Simulation summary

1. rhombohedral In4AuPt [R-3m], (11-20) surface, 9.3 Å film: PBEsol work function Φ 4.4 eV
2. ε-Sn2Au: r2SCAN average DOS within approximately ±0.4 eV of the Fermi level 0.354 states/eV per atom
3. trigonal Ga3P2As [P3m1], (11-20) surface, 3.9 Å film: LDA VBM depth below vacuum 5.5 eV
4. AlBN2 [P-4m2], Pb substituting for Al, 1 in 8: PBE cell parameter a 2.847 Å, c-axis length 4.240 Å, average bond length at the dopant site (4 nearest neighbors) 2.163 Å, lattice volume change on a per-atom basis 4.889 %
5. cubic PbCdNa2 [F-43m], (110) surface, 10.6 Å film: PBE work function Φ 3.0 eV
6. CdI2-type HfSe2, ultrathin sheet, 4 layers: HSE06@PBE computed band gap 1.1 eV; vs experimental value: HfSe2 (P-3m1): band gap 1.13 eV (n-type)
7. Tl2SnCl6 [Fm-3m]: LDA cell volume per atom 24 Å3/atom; vs experimental value: volume 27.53 Å³/atom (diffraction)
8. orthorhombic Mo2Se3Te [Pmc2_1], ultrathin sheet, 1 layer: PBE+D3(BJ) (remark: doubtful) VBM depth below vacuum 4.9 eV
9. Hf3Si3P8 [Imm2]: PBEsol average DOS within approximately ±0.4 eV of the Fermi level 0.334 states/eV per atom
10. monoclinic Zr4SrBa3O12 [Pm]: PBE density 5.896 g/cm3, average distance from each atom to its closest neighbor 2.237 Å, cell parameter a 5.952 Å, lattice parameter b 8.389 Å, c-axis length 5.958 Å, ∠(a, c) of the conventional cell 90.33 deg
11. tetragonal RhLaSi3 [I4mm]: r2SCAN heat of formation -0.9 eV per atom
12. Os2CrFeSb6As2 [Cm]: PET-OMat-S (machine-learned potential) cell volume per atom 20 Å3/atom
13. monoclinic AlGa2Y2N5 [Cm]: LDA computed band gap 1.7 eV
14. orthorhombic AuLiPt2Ba4As4 [Imm2]: PET-MAD-S 1.6 (machine-learned potential) Voigt–Reuss–Hill shear modulus 30.07 GPa, E_Hill 76.50 GPa, largest normal-mode wavenumber at the simulation cell's Brillouin-zone center 414.5 1/cm, excess enthalpy over a mechanical mixture of P-6m2 Ba2PtAuAs2 and P-6m2 Ba2PtLiAs2 -3.500 meV per atom, Poisson's ratio from the Hill-averaged bulk and shear moduli 0.272, longitudinal wave velocity of the polycrystalline aggregate 3.566 km s⁻¹
15. rhombohedral AlIn3O6 [R3]: SevenNet-0 (machine-learned potential) cell volume per atom 12 Å3/atom
16. NaHFCl [R3m]: PW91 (remark: doubtful: it includes the strain energy of another functional's geometry) heat of formation -1.7 eV per atom
17. orthorhombic In2AsSb [Pmn2_1]: PBEsol heat of formation -0.1 eV per atom
18. Mg3ZnO4 [P4/mmm], (110) surface, 4.2 Å film: PBE+D3(BJ) VBM depth below vacuum 4.9 eV
19. Ti2Mo2CN [I-4m2]: PBE (remark: without LO-TO splitting) ω_max(Γ) 734 1/cm
20. tetragonal In3P2As [I-4m2], V(In)^{0} (next to 4 P), 30-atom cell: PBEsol computed largest Eg near the Fermi energy 0.335 eV, computed E_gap (HOMO-LUMO) 0.000 eV
21. trigonal Al3CuAg [P3m1]: PBEsol (remark: without LO-TO splitting) ω_max(Γ) 336 1/cm
22. cuprokalininite (Cr2CuS4): PBEsol cell volume per atom 16 Å3/atom; vs experimental value: volume 16.91 Å³/atom (diffraction)
23. monoclinic Sn2STe [Cm], (010) surface, 4.3 Å film: LDA VBM depth below vacuum 4.8 eV
24. tetragonal Ta2Se [P4/nmm], Hf(Ta) (8-fold site), 1 in 16: LDA average DOS within approximately ±0.4 eV of the Fermi level 0.508 states/eV per atom